Ba2Si3O8 (P21/c)
functional: HSE
unit-cell parameter a: 12.53 Å
unit-cell parameter b: 4.707 Å
c-axis length: 13.99 Å
density ρ: 3.927 g/cc
avg. NN distance rNN: 1.769 Å
interaxial angle β in the conventional cell: 93.44 °
observed: a = 12.477, b = 4.685, c = 13.943 Å (powder XRD, on the paper's own axes), density 3.93 g/cm³

SnGeBi2Se5 (Cm), (010) slab, 8.7-Å-thick slab
functional: HSE
ionisation energy: 5.0 eV